| Compound | Symmetry | System | Method | Remark | Result | experimental value |
|---|---|---|---|---|---|---|
| ordered AlP₀.₄As₀.₆ | No. 160 | +0.5% (0001) biaxial strain | DFT-r2SCAN | - | hole mass (harmonic mean over directions) 0.311 m_e | - |
| Tc₂Al | No. 139 | uniaxially strained by -0.75% along [001] | PET-OMAD-S (machine-learned potential) | without LO-TO splitting | highest zone-center phonon frequency 355 cm⁻¹ | - |
| HfGe₂SiO₈ | No. 65 | uniaxially strained by +1.2% along [010] | DFT-PBEsol | - | hole mass (harmonic mean over directions) 1.732 m_e; energy relative to the unstrained cell 1.849 meV/atom; uniaxial stress, positive in tension 5.461 GPa | - |
| rock salt NaCl | No. 225 | - | DFT-PBE | - | volume 23.1 Å³ per atom | volume 22.19 Å³/atom (diffraction) |
| Zr₄V₄W₃Re | No. 12 | uniaxially strained by -1% along [100] | AM05 | - | volume 16.9 Å³ per atom | - |
| ordered CsInBr₁.₅Cl₁.₅ | No. 42 | - | revTPSS | - | formation energy -1.41 eV per atom | - |
| Au3Cd | Pm-3m | at 6 GPa | vdW-DF-C09 | - | lowest optical phonon at the zone centre (negative if imaginary) 95.25 cm⁻¹ | - |
| CoCu₃ | No. 225 | - | EAM (force field) | without LO-TO splitting | highest zone-center phonon frequency 238 cm⁻¹ | - |
| TiWCP | No. 160 | - | DFT-r2SCAN | - | volume 12.7 Å³ per atom | - |
| InAu₂Sb₃ | No. 156 | - | DFT-PBEsol | - | density of states within about 0.4 eV of the Fermi level 0.396 states/eV per atom | - |
| ordered Hf₀.₅Ti₀.₅O₂ | No. 51 | Pmma chemical order, 100% hetero-pairs | DFT-PBEsol | - | volume 18.5 Å³ per atom | - |
| Ta2VN3 | P-62m | - | DFT-PBEsol | - | formation energy -1.32 eV per atom | - |